1. LaB6 (Pm-3m): B3LYP incompressibility 175 GPa [measured: bulk modulus 173 GPa (CaB6 type)]
2. kagome metal CsTi₃Bi₅: DFT (r2SCAN) incompressibility 26 GPa
3. mullite-type BiMn₂O₅: rVV10 incompressibility 146 GPa [measured: bulk modulus 138 GPa (synchrotron powder XRD in diamond anvil cell)]
4. Pb4FeSb6S14 (P21/c): DFT (PBE) incompressibility 24 GPa
5. calcite-type zinc(II) carbonate: optB86b-vdW, Reuss's bound, as under hydrostatic pressure incompressibility 122 GPa [measured: bulk modulus 124 GPa]
6. body-centered cubic elemental barium: vdW-DF2 incompressibility 10 GPa [measured: bulk modulus 10.3 GPa (300 K)]
7. half-Heusler ZrCoSb (F-43m): optB88-vdW incompressibility 137 GPa [measured: bulk modulus 135 GPa]
8. fluorite-type strontium dichloride (Fm3̄m, No. 225): revTPSS incompressibility 35 GPa [measured: bulk modulus 37.88 GPa (fluorite, single crystal, 300 K, adiabatic, resonance)]
9. NbIr (P4/mmm, No. 123): vdW-DF3-opt2 incompressibility 273 GPa [measured: bulk modulus 301 GPa (CuAu type)]
10. cubic boron monoarsenide: r²SCAN, Reuss's bound at 300 K incompressibility 137 GPa [measured: bulk modulus 148 GPa (cubic)]
11. half-Heusler TiNiSn (F-43m): PBE0 incompressibility 143 GPa [measured: bulk modulus 124.9 GPa]
12. cubic Laves phase lanthanum dialuminide: PBEsol, Reuss's bound at 300 K, on the crystal relaxed again in that incompressibility 68 GPa [measured: bulk modulus 69 GPa]
13. CrVO4-type indium orthovanadate: r²SCAN+D3 incompressibility 88 GPa [measured: bulk modulus 69 GPa (powder, synchrotron X-ray diffraction in a diamond-anvil cell)]
14. LiCrGe2O6 (P21/c): B3LYP incompressibility 99 GPa
15. half-Heusler HfNiSn (F-43m): DFT (r2SCAN) incompressibility 140 GPa
16. AgAuTe₄ (P2/c, No. 13): vdW-DF-cx incompressibility 41 GPa [measured: bulk modulus 41.1 GPa (low-pressure monoclinic P2/c, single crystal, 300 K, high-pressure XRD)]
17. 1T-vanadium(IV) selenide: revPBE+D3, Reuss's bound, as under hydrostatic pressure incompressibility 55 GPa [measured: bulk modulus 46.5 GPa (1T trigonal, 300 K, high-pressure powder x-ray diffraction)]
18. skutterudite cobalt triarsenide (Im3̄, No. 204): RPBE incompressibility 106 GPa [measured: bulk modulus 101 GPa (skutterudite)]
19. Ti₂GeC MAX phase: optB88-vdW incompressibility 157 GPa [measured: bulk modulus 211 GPa (MAX phase)]
20. rock-salt SrSe (Fm-3m): HSE06+D3 incompressibility 49 GPa [measured: bulk modulus 45 GPa (powder, high-pressure X-ray diffraction)]
21. paraelectric SbSI (Pnma): AM05 incompressibility 6 GPa
22. zircon-type terbium(III) phosphate: rVV10, under hydrostatic pressure incompressibility 142 GPa
23. dioptase (CuSiO₃·H₂O): r²SCANh incompressibility 102 GPa
24. BaTiSi3O9 (P-6c2): revPBE incompressibility 101 GPa [measured: bulk modulus 117.9 GPa (benitoite, low-pressure hexagonal, single crystal, single-crystal X-ray diffraction compression)]